| crystal | symmetry | case | experiment | theory | remark | result |
|---|---|---|---|---|---|---|
| KBe2BO3F2 | R-3c | - | a = 4.429, c = 37.11 Å (R-3c layered structure, 300 K, synchrotron powder XRD); KBe2BO3F2 (R32): density = 2.4 g/cm³ (single crystal) | PBEsol | - | calculated density 2.417 g/cm^3; mean NN distance 1.593 Å; a 4.424 Å; length of lattice vector c 37.44 Å; closest interatomic contact involving beryllium 1.526 Å |
| ordered HgSe0.5Te0.5 | R3m | lattice fixed to that of Cd2SeTe | - | PET-MAD-S 1.6+D3(BJ) (machine-learned potential) | without LO-TO splitting | highest Γ-point phonon frequency 168 cm-1 |
| Sr2GaNbO6 | P4/mmm | shear strain of +1.2% between the [100] and [001] directions | unstrained Sr2GaNbO6 (I4/m): band gap = 3.8 eV (powder, diffuse reflectance) | PBE | - | calculated min. direct gap 1.425 eV |
| SbVSe4 | P-6m2 | magnetic moments reversed on every other (10-10) plane | - | PBE+D3(BJ) | - | electronic density of states near the Fermi level (within about 0.4 eV) 0.640 states/eV per atom; highest spin moment of any atom 0.469 μB; energy relative to the ferromagnetically initialized configuration 67.07 meV per V atom |